First-principles data

| Formula | Symmetry | System | Functional | Remark | Result | measured |
|---|---|---|---|---|---|---|
| SrGe2O5 | P-1 | - | evGW0@r2SCAN | - | median ħω of optical transitions 12.72 eV | - |
| Ta2MoN3 | P-6m2, #187 | C_N defect (next to 6 Ta), site fraction 1/12 | PET-OMAD-S (machine-learned potential) | - | ΔE_sub 1.47 eV | - |
| BaSrW2O8 | I-4m2, #119 | - | PBEsol | - | V/N 17.8 A^3/atom | - |
| Ti2Ni2GeSi | Pmc21, #26 | (0 1 0) surface plane, d_slab = 7.0 Å | HISS | - | calculated energy band gap 0.00 eV | - |
| ZrS2I2 | - | Br_I defect in a sheet, site fraction 1/12 | HSE12 | - | calculated largest spacing between adjacent energy levels near the Fermi level 2.748 eV; calculated energy separation between the highest filled and lowest empty states 2.748 eV | - |
| Zr2Ti3NbN6 | Pmm2, #25 | Ti_Zr× defect (site 2 of 2), supercell size: 48 atoms | r2SCAN+rVV10 | - | near-Fermi-level density of states (DOS, window half-width ≈ 0.4 eV) 0.404 states/eV per atom | - |
| Ir4SbAs3S4 | R3, #146 | - | HSE06 | - | V/N 16.7 A^3/atom | - |
| BiInSe3 | Pnma, #62 | (1 0 0) surface plane, d_slab = 9.8 Å | r2SCAN | - | electron affinity (EA) 5.16 eV | - |
| LaAuGaAl2 | - | (100) film, film thickness ca. 9 Å, Miller indices {100} in the underlying tetragonal lattice, In substitution at the outermost Al positions | PBEsol | - | near-Fermi-level density of states (DOS, window half-width ≈ 0.2 eV) 0.575 states/eV per atom | - |
| Ag5Cu3 | I4mm, #107 | (1 0 0) surface plane, d_slab = 7.9 Å | HSE06 | - | vacuum work function 4.04 eV | - |
| Ba2GeO2Te2 | P21/m, #11 | (0 1 0) surface plane, d_slab = 15.9 Å | PBEsol | - | surface energy σ 0.34 J/m^2 | - |
| Ga2AsSb | P21, #4 | - | v2-sregTM | - | near-Fermi-level density of states (DOS, window half-width ≈ 0.2 eV) 0.384 states/eV per atom | - |
| Au3Sn4 | C2/m, #12 | (1 0 0) surface plane, d_slab = 11.3 Å | r2SCAN | - | vacuum work function 4.36 eV | - |
| Cd2SiO4 | Fddd | (001) surface, 5.9 Å film | HSE06 | - | ⟨d_NN⟩ 1.819 angstrom; height difference between the highest and lowest nuclei in the film 4.591 angstrom; minimum nearest-neighbour distance 1.637 angstrom | - |
| SBN50 (BaSrNb4O12) | P2/m, #10 | - | r2SCAN | - | Ba–neighbour distance averaged over the 10 closest atoms 2.824 angstrom; Sr–neighbour distance averaged over the 10 closest atoms 2.780 angstrom | - |
| Y2Pd2Si | C2/m, #12 | - | PBEsol+DMFT | - | largest persistent d-electron local moment in the paramagnet 0.016 Bohr magnetons; largest instantaneous d-shell magnetic moment 0.754 Bohr magnetons; quasi-particle mass in units of the bare band mass 1.006 | - |
| PtBiSb | P213, #198 | - | r2SCAN+D3(BJ)-ATM+SOC | - | near-Fermi-level density of states (DOS, window half-width ≈ 0.4 eV) 0.253 states/eV per atom | - |
| Pt8Te | I4/mmm, #139 | (0 0 1) surface plane, d_slab = 7.9 Å | r2SCAN | - | vacuum work function 5.39 eV | - |
| La2Sb | P4/nmm | (101) surface, 4.1 Å film | r2SCAN+SOC | - | vacuum work function 2.68 eV | - |
| β-zirconium monosilicide | - | - | LDA | - | near-Fermi-level density of states (DOS, window half-width ≈ 0.4 eV) 0.349 states/eV per atom | - |
| TiPdNiSn | F-43m | (110) surface, 4.4 Å film | PBEsol | - | surface energy σ 1.43 J/m^2 | - |
| TaWMo2N4 | P-3m1 | neutral Ta vacancy, 32-atom cell, from the pure elements | r2SCAN+D3(BJ) | - | ΔE_f 0.93 eV | - |
| CuPS | Pnma, #62 | (0 1 0) surface plane, d_slab = 5.3 Å | r2SCAN+rVV10 | - | surface energy σ 0.64 J/m^2 | - |
| Hf2Zr3S7Se3 | - | sheet | HSE12s | - | calculated largest spacing between adjacent energy levels near the Fermi level 1.605 eV; calculated energy separation between the highest filled and lowest empty states 1.605 eV | - |
| Hf3Zr2TaN6 | P3m1, #156 | Ta_Hf× defect (site 3 of 3), 48-atom cell, chemical potentials of the pure elements | PBEsol | - | ΔE_f 1.39 eV | - |
| SiO2 | P1 | neutral Fe interstitial, 48-atom cell | BEEF-vdW | - | total spin magnetic moment of the cell 4 Bohr magnetons; maximum spin magnetic moment on a single atom 3.406 Bohr magnetons | - |
| Co5Pd4Ni | P3m1, #156 | - | EAM (force field) | - | compression modulus 173 GPa | - |
| W2Cr | I4/mmm, #139 | (0 0 1) surface plane, d_slab = 13.7 Å | HSEsol | doubtful: it includes the strain energy of another functional's geometry | surface energy σ 4.70 J/m^2 | - |
| U3O8 | P-31m | - | SevenNet-l3i5 (machine-learned potential) | - | V/N 13.8 A^3/atom | volume 15.12 Å³/atom (diffraction) |
| A15 Mo3Pt | Pm-3n, #223 | - | r2SCAN | - | unit cell dimension a 4.990 angstrom; volumetric mass density 12.91 g/cm³; ⟨d_NN⟩ 2.569 angstrom; Pt–neighbour distance averaged over the 12 closest atoms 2.789 angstrom | a = 4.987 Å (diffraction) |
| MgTiZn2 | Fm-3m, #225 | - | PBEsol | - | elastic stiffness coefficient c44 81.16 GPa; Poisson's ratio (Hill) 0.257; polycrystalline longitudinal sound velocity 5.470 km s⁻¹; polycrystalline transverse sound velocity 3.129 km s⁻¹; elastic Debye temperature θ_D 414.1 K | - |
| TaMo3Se7Te | P3m1, #156 | Te_Mo× defect (site 2 of 3), supercell size: 36 atoms | SG4 | - | near-Fermi-level density of states (DOS, window half-width ≈ 0.4 eV) 0.331 states/eV per atom | - |